Calculated properties

According to HSE06 hybrid DFT, Ga4NAs3 (space group Pmm2) has a cell volume per atom of 19 A^3/atom. At the DFT (PBEsol) level, KLuSe2 (space group P-3m1) (-2% biaxial strain in the (10-10) plane) shows a cell volume per atom of 27 A^3/atom. At the PET-OMat-S (machine-learned potential) level, In4Sb3As (space group P3m1) shows a cell volume per atom of 35 A^3/atom. At the r2SCAN meta-GGA level, Rh3AuZn2 (space group P4/mmm) shows a cell volume per atom of 14 A^3/atom. When BeO (P63mc) is measured, the volume is 6.90 Å³/atom (diffraction). At the PET-OMat-S (machine-learned potential) level, BeO (space group Pm-3n) shows a cell volume per atom of 9 A^3/atom. At the PET-MAD-S 1.6 (machine-learned potential) level, CdRb3H5 (space group I4/mcm) (+2.4% biaxial strain in the (001) plane) shows a cell volume per atom of 22 A^3/atom. At the DFT (PBEsol) level, AlGaIn2P4 (space group R3m) shows a cell volume per atom of 23 A^3/atom. According to r²SCAN+D3(BJ)-ATM, InAlCdSeTe3 (space group P1) has a cell volume per atom of 32 A^3/atom. According to DFT (PBEsol), TiCrSe2 (space group P-31m) (remark: doubtful) has a cell volume per atom of 17 A^3/atom. According to r²SCAN+SOC, GaCuLu (space group P63/mmc) has a cell volume per atom of 18 A^3/atom. At the r2SCAN meta-GGA level, CuPt-ordered AlInP2 (space group R3m) (at 3 GPa) shows a cell volume per atom of 22 A^3/atom. At the r2SCAN meta-GGA level, C15 Cr2Hf shows a cell volume per atom of 15 A^3/atom. At the DFT (PBEsol) level, In2AlAs2P (space group Cm) shows a cell volume per atom of 25 A^3/atom. According to HSE06 hybrid DFT, Ni5GeAl (space group P4/mmm) (remark: doubtful: it relaxed to a cell whose proportions differ from the given one's by over 8%) has a cell volume per atom of 12 A^3/atom. At the vdW-DF-cx level, K2NiF4-type CdRb2Cl4 shows a cell volume per atom of 30 A^3/atom. According to GFN1-xTB (tight binding), InGa2AlSbP3 (space group Pm) has a cell volume per atom of 24 A^3/atom. When unstrained ScK2CsP2O8 (P-3m1) is measured, the volume is 14.72 Å³/atom (293 K, diffraction). At the DFT (PBEsol) level, ScK2CsP2O8 (space group P-3m1) (+1.2% uniaxial strain along [11-20]) shows a cell volume per atom of 15 A^3/atom. At the rev-vdW-DF2 level, Hf2MoPt (space group P4/mmm) shows a cell volume per atom of 18 A^3/atom. According to DFT-LDA, CdLiP (space group R-3m) has a cell volume per atom of 18 A^3/atom. According to DFT-LDA, TiOs2Ge (space group Fm-3m) has a cell volume per atom of 14 A^3/atom. At the DFT (PBEsol) level, Ag2In2SeS3 (space group C2) shows a cell volume per atom of 25 A^3/atom. According to DFT (PBEsol), Sn2InAu (space group P4mm) has a cell volume per atom of 23 A^3/atom. According to PET-OMat-S (machine-learned potential), Ga4Au2YCa (space group Amm2) has a cell volume per atom of 20 A^3/atom. At the DFT-LDA level, HgCd4SeTe4 (space group R3m) (+0.75% biaxial strain in the (0001) plane) shows a cell volume per atom of 33 A^3/atom.